When AlB$_5$P$_6$ (Amm2, orthorhombic) is calculated with r²SCAN+D3(BJ), the effective mass of electrons is 0.20 m_0.
We ran PBEsol on hcp cobalt (+3.6% biaxial strain in the (0001) plane, other dimensions held) and found that its density of electronic states g(E) within roughly 0.2 eV on either side of the Fermi level is 0.903 states/eV per atom, its degree of spin polarisation around E$_F$ is -64.74 %, its largest atomic spin magnetic moment is 1.636 μ_B, its E(ε) − E(0) is 43.41 meV per atom and its average in-plane stress (tensile positive) is 17.38 GPa. Measurements on unstrained Co (P63/mmc) find an ordered moment of 1.71 μB (powder, for Co).